First-principles data

formula & symmetry & system & functional & remark & result & experiment \\
\hline
CsCl-type RhY & - & - & PBEsol & - & volume per atom 19.4 A^3/atom & volume 19.77 Å³/atom (diffraction) \\
H$_{2}$Cd$_{2}$SiO$_{5}$ & Imm2 & on the lattice of H2Zn2SiO5 & r2SCAN & - & mean NN distance 1.473 angstrom; average nearest-neighbor distance at the 4-coordinate Cd site 2.089 angstrom & - \\
rock-salt lanthanum monosulfide & - & - & revPBE & - & near-Fermi-level density of states (DOS, window half-width ≈ 0.2 eV) 0.587 states/eV per atom; mean Fermi speed 6.791 10⁵ m/s & - \\
In2GaAlO6 & Cm & - & SevenNet-l3i5+D3(BJ) (machine-learned potential) & without LO-TO splitting & maximum zone-center phonon frequency (no LO-TO splitting) 758 cm^-1 & - \\
rhombohedral tungsten disulfide & - & - & PBE+rVV10L & - & volume per atom 18.3 A^3/atom & volume 17.74 Å³/atom (diffraction) \\
MoSeTe & R3m & -1.2% biaxial strain in the (0001) plane & PET-OMat-S+D3(BJ) (machine-learned potential) & without LO-TO splitting & maximum zone-center phonon frequency (no LO-TO splitting) 324 cm^-1 & - \\
Heusler MnCo2Sb & Fm-3m & - & MACE-MPA-0 (machine-learned potential) & - & volume per atom 13.5 A^3/atom & - \\
V$_{3}$HfO$_{8}$ & C222 & - & r2SCAN & - & calculated density 5.519 g/cm³; mean NN distance 1.919 angstrom; lattice parameter along the a axis 5.375 angstrom; lattice constant b 9.581 angstrom; cell length c 5.366 angstrom; average nearest-neighbor distance at the 6-coordinate V site 1.928 angstrom & - \\
PdIrGe$_{2}$ & Pmc2$_{1}$ & - & PET-OMAD-S (machine-learned potential) & - & ΔE$_{f}$ -0.44 eV per atom & - \\
ZnMgSe$_{2}$ & P3m1 & +1.5% uniaxial strain along [11-20] & HSE06@PBE & - & theoretical bandgap energy 2.43 eV & - \\
NaBr$_{2}$F & P4/mmm & - & WC & doubtful: the cell is unstable against strain in DFT & C$_{11}$ 50.69 GPa; C$_{12}$ -2.56 GPa; C$_{13}$ 8.00 GPa; C$_{33}$ 119.5 GPa; C$_{44}$ -5.90 GPa & - \\
Cd$_{2}$SSe & P$\bar{6}$m2 & - & PBEsol & - & lowest zone-centre optic mode frequency (negative when imaginary) 59.73 cm^-1 & - \\
TaNbS5 & P21/m & - & PBE & - & ΔE$_{f}$ -0.77 eV per atom & - \\
body-centered tetragonal zinc oxide & - & -0.5% biaxial strain in the (001) plane & PET-OMAD-S (machine-learned potential) & - & volume per atom 12.3 A^3/atom & unstrained ZnO (P63mc): volume 11.90 Å³/atom (293 K, diffraction) \\
rutile-type silica & - & +1.5% uniaxial strain along [100] & BKS (force field) & - & volume per atom 7.7 A^3/atom & unstrained SiO2 (P42/mnm): volume 7.79 Å³/atom (diffraction) \\
MoSSe & - & sheet & PBEsol & doubtful & ionisation energy 6.04 eV & - \\
Zn$_{2}$MgO$_{3}$ & Immm & on the lattice of CdZn2O3 & PBEsol & - & mean NN distance 2.197 angstrom; average nearest-neighbor distance at the 6-coordinate Mg site 2.209 angstrom & - \\
manganese metagermanate & R3c & at 7.5 GPa & PBEsol & not the ground state & volume per atom 9.6 A^3/atom & MnGeO3 (Pbca) at ambient pressure: volume 12.07 Å³/atom (diffraction) \\
In$_{2}$Sc$_{3}$N$_{5}$ & C2/m & - & PBE & - & volume per atom 12.1 A^3/atom & - \\
HgCdBr$_{4}$ & - & sheet, +3.2% uniaxial strain in its plane, at right angles to a shortest lattice vector & HSE06@PBE & - & ionisation energy 7.82 eV & - \\
NiPd3 & Pm-3m & - & EAM (force field) & - & v$_{L}$ (polycrystal) 4.760 km/s; transverse elastic wave velocity in the polycrystal 2.179 km/s; θ$_{D}$^el 303.2 K & - \\
YScIn2N4 & Pmm2 & -0.8% uniaxial strain along [100] & HSE06 & - & theoretical minimum vertical band gap 2.518 eV & - \\
Zn$_{3}$CdSe$_{2}$Te$_{2}$ & Pm & - & HSE06@PBE & - & theoretical bandgap energy 1.38 eV & - \\
Sc$_{2}$PBr & P4/mmm & at 4 GPa & rSCAN & - & volume per atom 17.9 A^3/atom & - \\
TaW3S8 & Pmm2 & -1% biaxial strain in the (010) plane & LDA & - & near-Fermi-level density of states (DOS, window half-width ≈ 0.4 eV) 0.220 states/eV per atom & - \\
KH$_{2}$PO$_{3}$Te & Cm & +2.4% uniaxial strain along [010], other dimensions held & PBEsol & - & theoretical bandgap energy 2.93 eV & - \\
KCuNbN2 & P-4m2 & +0.8% biaxial strain in the (100) plane & PBE & - & volume per atom 17.7 A^3/atom & - \\
ZnMg$_{2}$O$_{3}$ & Pmmm & at 4.5 GPa & mBJ & - & theoretical minimum vertical band gap 4.695 eV & - \\
Al$_{3}$YN$_{4}$ & Cmmm & +3% biaxial strain in the (001) plane, other dimensions held & PBE & - & strain energy per atom 28.65 meV/atom; average in-plane stress (σ$_{xx}$ + σ$_{yy}$)/2 (tensile > 0) 14.32 GPa & - \\
Nb$_{3}$Zr$_{5}$ & Pm & - & r2SCAN & doubtful: it includes the strain energy of another functional's geometry & ΔE$_{f}$ 0.21 eV per atom & - \\
Ti$_{2}$HfC$_{3}$ & I4/mmm & - & MACE-MPA-0 (machine-learned potential) & - & compression modulus 244 GPa & - \\
H$_{2}$HfWO$_{6}$ & R$\bar{3}$ & - & PBE & - & lowest zone-centre optic mode frequency (negative when imaginary) -1467 cm^-1 & - \\